First-principles data

WRh (space group Pmma), partner: MgO(001), face: (1 0 0) / DFT-r2SCAN / work of adhesion to MgO(001) by r2SCAN 0.55 J/m² / wetting ratio with MgO(001) by r2SCAN 0.11 / energy of the interface with MgO(001) by r2SCAN 3.16 J/m²
Te2O5 (ditellurium pentoxide) (space group P2_1) / DFT-r2SCAN / magnetic moment 0.00 μB/atom
NiAl on GaSb(001) / DFT-r2SCAN / interface energy 1.39 J/m²
Cr(110) on ZrO2(001) (baddeleyite structure) / r2SCAN+rVV10 (remark: this method failed a lab check: a work of adhesion's change between two substrates) / work of separation 2.18 J/m² / work of adhesion (at most twice the metal's surface energy) 2.18 J/m² / contact angle 108 degrees
cubic InP(110)/trigonal BaZnO2(01-12) heterointerface / r2SCAN+rVV10 with HSE06 band edges / valence offset (film less substrate) 1.29 eV / conduction offset (film less substrate) -1.31 eV
cubic K2SiF6(111)/trigonal HfS2(0001) heterointerface / r2SCAN+rVV10 with HSE06 band edges / valence offset (film less substrate) -2.95 eV / conduction offset (film less substrate) 5.40 eV
R-3m NaInSe2(10-14) on I-4 ZnIn2Se4(001), fit 2 / r2SCAN+rVV10 with HSE06 band edges / valence offset (film less substrate) -0.505 eV / conduction offset (film less substrate) -0.539 eV
cubic ZnS(110)/tetragonal BaAu2O4(112) heterointerface / r2SCAN+rVV10 with HSE06 band edges / valence offset (film less substrate) 0.498 eV / conduction offset (film less substrate) 0.897 eV
Nb4AlC3 (space group P6_3/mmc) / DFT-r2SCAN / shear modulus 154 GPa / Young's modulus 376 GPa [experimental value: shear modulus 127 GPa (413 MAX phase), Young's modulus 306 GPa]
orthorhombic LiB3O5(210)/hexagonal GaN(11-20) interface / r2SCAN+rVV10 / work of separation 1.10 J/m² / shortest distance across 1.45 Å / interface dipole 0.137 eV
cubic ScN(100)/rock-salt MgO(100) heterointerface / r2SCAN+rVV10 with HSE06 band edges / valence offset (film less substrate) 2.31 eV / conduction offset (film less substrate) -3.46 eV
1L-phosphorene on a TiS2 electrode / r2SCAN+rVV10 / unrelaxed work of separation 0.323 J/m² / spacing 3.25 Å / work function of the contact 5.89 eV / change of vacuum level on adding the sheet -0.649 eV
4H-SiC/a-HfSiO4 interface / r2SCAN with hybrid band edges (remark: a learned potential made the glass; this method failed a lab check: barrier for electrons) / electron barrier 1.56 eV
half-Heusler NbFeSb(110)/trigonal SrMg2Bi2(0001) heterointerface / r2SCAN+rVV10 with HSE06 band edges / valence offset (film less substrate) -0.549 eV / conduction offset (film less substrate) 0.142 eV
La2GeAs (space group Cmcm) / DFT-r2SCAN / volume 28.8 Å³/atom
tetragonal Sn(101)/orthorhombic YSi(010) interface / r2SCAN+rVV10 / work of separation 1.65 J/m² / shortest distance across 3.10 Å / contact potential 1.72 eV
Fm-3m Au(110) on P-421m BaS3(100), fit 3 / r2SCAN+rVV10 / shortest distance across 2.33 Å / interface dipole 0.556 eV
L12 VRh3(110)/fcc Cu(111) interface, lattice match 3 / r2SCAN+rVV10 / work of separation 3.59 J/m² / shortest distance across 2.43 Å / contact potential -0.634 eV
In0.0625Ga0.9375N–Al0.6875Ga0.3125N heterointerface (substrate: GaN(0001)) / HSE06 with spin–orbit coupling / electron barrier from the first layer into the second 0.994 eV / calculated first layer's gap 2.96 eV / calculated second layer's gap 4.45 eV
Cu(001) deposited on Sb2O3(100) / r2SCAN+rVV10 / spacing 2.27 Å
P63/mmc InGaO3(0001) on P63/mmc K3Sb(0001) / r2SCAN+rVV10 with HSE06 band edges / valence offset (film less substrate) -3.44 eV / conduction offset (film less substrate) -1.01 eV
tetragonal MoSi2(101)/cubic InAs(110) interface / r2SCAN+rVV10 (remark: this method failed a lab check: work of separation) / work of separation 1.42 J/m²
matlockite-type PbBrF(001)/cubic Ge(100) heterointerface / r2SCAN+rVV10 with HSE06 band edges / valence offset (film less substrate) -2.48 eV / conduction offset (film less substrate) 0.115 eV
Fm-3m ScB12(111) on Fm-3m Cu(111), fit 2 / r2SCAN+rVV10 / work of separation 4.00 J/m² / shortest distance across 2.07 Å / contact potential 0.869 eV
orthorhombic FeP2(010)/cubic PbSe(111) heterointerface / r2SCAN+rVV10 with HSE06 band edges / valence offset (film less substrate) -1.19 eV / conduction offset (film less substrate) 0.115 eV
K0.5Na0.5NbO3/SrSnO3 on SrSnO3(001) / a dielectric-dependent hybrid with spin–orbit coupling / hole barrier from the first layer into the second 0.710 eV / calculated first layer's gap 2.87 eV / calculated second layer's gap 4.28 eV
Ba0.5Pb0.5SnO3–YInO3 heterointerface (substrate: YInO3(001)) / a dielectric-dependent hybrid with spin–orbit coupling / hole barrier from the first layer into the second -0.0476 eV / calculated first layer's gap 3.14 eV / calculated second layer's gap 4.80 eV
Sc3SnO (space group Pm-3m) / DFT-r2SCAN / mass that the first step takes up as Mg 2.6 %
B20 cobalt monogermanide (space group P2_13) / DFT-r2SCAN (remark: the magnetic order is undecided) / largest atomic moment 0.50 μB / magnetisation 0.00 T / size of the spin polarisation at Fermi level 0.00 % / lead of parallel spins over the best other order -3 meV per magnetic atom
orthorhombic SrBi2Ta2O9(100)/cubic Si(110) heterointerface, lattice match 2 / r2SCAN+rVV10 with HSE06 band edges / valence offset (film less substrate) -3.08 eV / conduction offset (film less substrate) -0.464 eV
orthorhombic TiGe2(010)/rhombohedral Al4C3(0001) interface / r2SCAN+rVV10 (remark: this method failed a lab check: work of separation) / work of separation 0.731 J/m²
Fm-3m Al(111) on P3121 BaZnO2(0001), fit 2 / r2SCAN+rVV10 / shortest distance across 1.78 Å / interface dipole 2.01 eV